Ru1 V11 [Immm] was studied in SOGGA (remark: doubtful: it includes the strain energy of another functional's geometry), where its formation enthalpy equals -0.11 eV atom⁻¹.
Antimony substituting for molybdenum (site 1 of 2) in Mo2 Se8 Ta1 W1 [Cm] (site fraction 1/4) was studied in PET-OMAD-S (machine-learned potential) (remark: doubtful: it includes the strain energy of another functional's geometry), where its substitution energy E$_{sub}$ equals 4.31 eV.
Strontium substituting for barium in Ba1 Ca1 Se3 Zn1 [Cmcm] (site fraction 1/6) was studied in SevenNet-0 (machine-learned potential), where its substitution energy E$_{sub}$ equals 0.32 eV.
Within PBEsol, a neutral silicon vacancy (site 2 of 4) in Ni3 Si4 Ti1 [Pm] (supercell of 32 atoms) is found to have an electronic density of states near the Fermi level (within about 0.4 eV) of 0.563 states/eV per atom.
A thin (110)-oriented layer of Ca1 Pt2 Y1 (approximately 10 Å thick, indexed in the ordered unit cell, with Sc on the outermost Ca sites) was studied in HISS, where its vacuum work function equals 3.47 eV.
scheelite-type calcium molybdate [I4$_{1}$/a] was studied in B1WC, where its theoretical width of the largest electronic gap close to E$_{F}$ equals 4.772 eV and its theoretical HOMO-LUMO gap equals 4.772 eV. Measurements on CaMoO4 (I41/a) find a band gap of 4.5 eV (tetragonal scheelite, single crystal, optical absorption).
The (110) surface of CaLa2Ni2 [Cmmm] (12.1 Å film) was studied in r2SCAN+rVV10, where its electronic density of states near the Fermi level (within about 0.2 eV) equals 1.014 states/eV per atom.
Within MACE-MPA-0 (machine-learned potential), the (0 0 1) surface of C2 N1 Ti8 [C2/m] (9.0 Å thin film) is found to have a specific surface energy of 1.87 J/m^2.